Calculated properties

crystal; space group; case; theory; remark; result; expt.
Ru3Ta2Pu; P4/mmm; -; Meep, on r2SCAN; -; "dense-line contrast of the mask 91.4 %; mask-induced best-focus difference between two pitches 9.9 nm"; -
calcite-type AlBO3; R-3c; -; HSE06; -; calculated band-gap energy 7.94 eV; -
Zn2GeSe4; I-42m; -; G0W0 with spin-orbit coupling; -; calculated band-gap energy 2.76 eV; -
Cu2La3Ge4; C2/m; -; r²SCAN; -; B_0 83 GPa; -
Al4Ir2Mn; R-3m; gap: HSE06; r2SCAN, with independent particles; -; "film thickness required to reach an optical density of 3 at 193 nm 58 nm; thin-film refractive index (n) at λ = 193 nm 2.14; optical constant k of the film at 193 nm 1.81"; -
TiW3; Immm; (001) surface; r²SCAN; -; surface energy 3.18 J m-2; -
Hg2Sc2Y2O; I4/mmm; -; HSE06; "without scattering by electrons; metallic, and in good metals electrons carry most of the heat; the lattice part leaves out scattering by electrons, so may be too high"; "a-axis lattice thermal conductivity at room temperature (BTE, HSE06) 8.63 W m-1 K-1; lattice thermal conductivity along the b axis at room temperature from the Boltzmann transport equation with HSE06 8.63 W m-1 K-1; c-axis κ_l at room temperature obtained by solving the BTE at the HSE06 level 4.06 W m-1 K-1; mean lattice contribution to the thermal conductivity at room temperature with all elements monoisotopic (Boltzmann equation, HSE06) 7.15 W m-1 K-1; largest eigenvalue of the κ_l tensor at room temperature (HSE06 + BTE) 8.63 W m-1 K-1"; -
OsGe2; C2/m; -; r²SCAN; -; "current spin polarisation (positive for majority spin) 0.00 %; smallest unscreened plasma frequency for any polarisation direction 0.47 eV; largest principal plasma frequency 1.07 eV; resistivity–mean free path product 184.6 10⁻¹⁶ Ω m²; resistivity–mean free path product along the most favorable axis 105.7 10⁻¹⁶ Ω m²; resistivity–mean free path product along the least favorable axis 423.8 10⁻¹⁶ Ω m²"; -
CuGaTeSe; Pmm2; -; HSE06; -; calculated band-gap energy 0.36 eV; CuGaTeSe (I-42d): band gap 1.4 eV (film, optical transmittance and reflectance)
Ga4Co2Mn; R-3m; -; r2SCAN, for its lowest face; -; "specific surface energy 1.42 J m-2; workfunction ϕ 4.56 eV"; -
Y10Sn3Sb3; P-62m; (0001) surface; r²SCAN; -; surface energy 0.97 J m-2; -
half-Heusler CoMnSb; -; -; r²SCAN; -; B_0 103 GPa; -
Sr4Ta2O9; P-3c1; -; r2SCAN+rVV10; -; B_0 110 GPa; -
CoAsS; P213; -; HSE06; -; "valence band complexity factor N_v*K* from HSE06 6.9; minimum effective mass of holes over all directions at the HSE06 level 0.39 m_0; maximum effective mass of holes over all directions with the HSE06 hybrid functional 0.39 m_0; minimum vertical separation between the two highest valence bands near the VBM (HSE06) 0.42 eV; assured hole Fermi surface complexity factor (HSE06) 6.9; assured hole DOS mass m_dh calculated with the HSE06 hybrid functional 1.39 m_0"; -
Mg7SiN6; Ibam; -; HSE06; -; "calculated smallest direct gap 3.00 eV; ρ 2.97 g/cm^3; decomposition energy (negative if stable) 80 meV per atom"; -
MgK2GeTe4; I-42m; -; an independent-particle absorption spectrum (r2SCAN+rVV10, shifted to G0W0's gap); -; "calculated blueshift of the optical absorption onset from the electronic band gap 0.79 eV; birefringence (λ = 589 nm) 0.254; refractive index n (λ = 589 nm) 2.67"; -
Ta3S2; I4/mmm; -; the Boltzmann equation for a metal (r2SCAN, scaled by Ziman's formula, with PBEsol's spin-orbit correction); -; phonon-limited resistivity at 77 K from the Ziman formula (r2SCAN, including any spin-orbit correction) 6.16 micro-ohm cm; -
CaFeOSe; Pnma; temperature: 300, mass of: Se, mass: 16.0; Boltzmann equation in the hybrid HSE06, with Se's mass set to 16; without scattering by spins; "HSE06 Boltzmann-transport mean phonon thermal conductivity at room temperature with mass substitution on one element 6.20 W m-1 K-1; maximum directional κ_lat at room temperature from the phonon BTE with HSE06 force constants and an artificial mass for one element 7.17 W m-1 K-1; lowest directional κ_L at room temperature from the HSE06 phonon Boltzmann transport equation with one element's mass modified 4.90 W m-1 K-1; lattice thermal conductivity anisotropy ratio κ_max/κ_min at room temperature (BTE, HSE06, one element's mass changed) 1.46; directionally averaged lattice thermal conductivity of the isotopically pure crystal at room temperature from the Boltzmann transport equation using HSE06, with an altered atomic mass for one element 6.24 W m-1 K-1; HSE06 phonon BTE thermal conductivity in the a direction at room temperature with a modified mass for one atomic species 6.52 W m-1 K-1"; -
ZnRh2W; P4/mmm; -; r²SCAN; -; "shear modulus G 120 GPa; tensile modulus 309 GPa"; -
TaHf4ScGe4; Pm; -; r²SCAN; -; atomic volume 18.4 Å³/atom; -
inverse trirutile WCr2O6; P42/mnm; temperature: 900; r2SCAN+U; -; "4-phonon to total scattering rate ratio τ_4ph⁻¹/τ_tot⁻¹ for heat-carrying modes (phonon BTE, r2SCAN+U, 900 K) 8.5 %; phonon mean free path at 50% cumulative lattice thermal conductivity at 900 K (BTE, r2SCAN+U) 36.4 nm"; -
Al4SiC4; Pnma; temperature: 900, bands: hse06, carriers: holes, doping: 19; r2SCAN's bands fitted to HSE06's (with spin-orbit coupling); -; HSE06+SOC band gap of the bands used 2.04 eV; -
UNiIr2; P4/mmm; -; r²SCAN; -; magnetization M 0.09 Bohr magnetons per atom; -
In3Te2; R-3m; -; r²SCAN; -; "√⟨v_F²⟩ 4.81 10⁵ m/s; a-axis plasma frequency 2.56 eV; b-axis plasma energy ħω_p 2.56 eV; Drude plasma frequency for E ∥ c 0.70 eV"; -
Sc6HO; P-31c; -; revTPSS; -; magnetization M 0.00 Bohr magnetons per atom; -
AlAgTeS; I212121; -; HSE06; -; calculated band-gap energy 2.00 eV; -
KYGeS4; P21; -; r2SCAN with independent particles and HSE06's gap; -; "reciprocal dispersive power 18.1; polarization anisotropy of the absorption onset 0.27 eV; high-frequency dielectric constant ε_∞ in the independent-particle approximation 4.71; theoretical maximum solar cell efficiency for a film 500 nm thick 0.6 %; optical absorption coefficient α at 589 nm 0.00 per μm"; -
Ta2S3; P21/m; -; r2SCAN+rVV10; -; B_0 106 GPa; -
CIF3; Cmce; (001) surface; r2SCAN+rVV10; -; surface energy 0.07 J m-2; -
Sc3SiC; P4/mbm; -; r²SCAN; -; "ρ 3.37 g/cm^3; decomposition energy (negative if stable) -44 meV per atom; atomization energy per atom 5.65 eV atom⁻¹; D(E_F) 0.50 per eV per atom"; -
Y3CBi; Pm-3m; -; r²SCAN; -; "shear modulus G 55 GPa; tensile modulus 134 GPa"; -
L21 Ni2MgSb; -; -; r2SCAN+rVV10, from the Fermi surface; -; mean intraband plasma frequency 5.84 eV; -